crystal  space group  case  theory  volume per atom [Å^3/atom]  experiment
BaPtZnIn  R3m  +1.5% [0001] uniaxial strain  DFT-LDA  25.2  -
WPd4  I4/m  -  HISS  14.6  -
YAlSi  P4/nmm  -  r²SCAN  19.5  YAlSi (Cmcm): volume = 19.57 Å³/atom (diffraction)
TlAsF6 (thallium hexafluoroarsenate)  R-3  under biaxial strain of -3% in the (11-20) plane  BEEF-vdW  16.6  -
Pb5Si2C  P3m1  -  r²SCAN  27.9  -
Hf3ScTi4As4  I4mm  -  GGA-PBEsol  16.9  -
hexagonal GST-147  -  +1.6% [1-100] uniaxial strain  r²SCAN+rVV10  31.8  -
AgSbSe  Pnma  -  r²SCAN  29.5  -
Y2ZrN3  C2/m  -  PET-OMat-S (machine-learned potential)  13.7  -
SiO2  C2221  -  optB88-vdW  14.3  volume = 15.08 Å³/atom (diffraction)
CsK2InCl6  R3  under biaxial strain of +2% in the (0001) plane  GGA-PBEsol  34.3  -
NbHfB2  Amm2  -  r²SCAN  12.1  -
wurtzite zinc telluride  -  under biaxial strain of +2.4% in the (0001) plane  DFT-LDA  27.7  unstrained ZnTe (P63mc): volume = 27.59 Å³/atom (diffraction)
LuVO4  Cmcm  -  r²SCAN  14.3  LuVO4 (I41/amd): volume = 12.80 Å³/atom (298 K, diffraction)
GaAl3N4  C2/m  under 8 GPa  r²SCAN  8.3  -
Ti2W3CN4  P3m1  -  r²SCAN+rVV10  10.0  -
Ba2Mg2Se3S  Pmm2  -  GGA-PBEsol  27.0  -
Ca4IrRhAg2N2  I4/mmm  -  HSE  19.5  -
Ti6Nb4CoPd  I4/mmm  -  MACE-MPA-0 (machine-learned potential)  16.6  -
CuAlCOCl4  P-1  -  rVV10  22.9  volume = 24.41 Å³/atom (298 K, diffraction)
Ga2Al3P2Sb3  R3m  -  PET-OMAD-S (machine-learned potential)  25.1  -
CaF2-type platinum dialuminide  -  +2.4% [111] uniaxial strain  GGA-PBEsol  17.2  unstrained PtAl2 (Fm-3m): volume = 17.20 Å³/atom (diffraction)
Pt2CdGa  P4/mmm  -  AM05  15.6  -
SrPdF6  Fm-3m  under biaxial strain of +3% in the (001) plane  GGA-PBEsol  20.7  -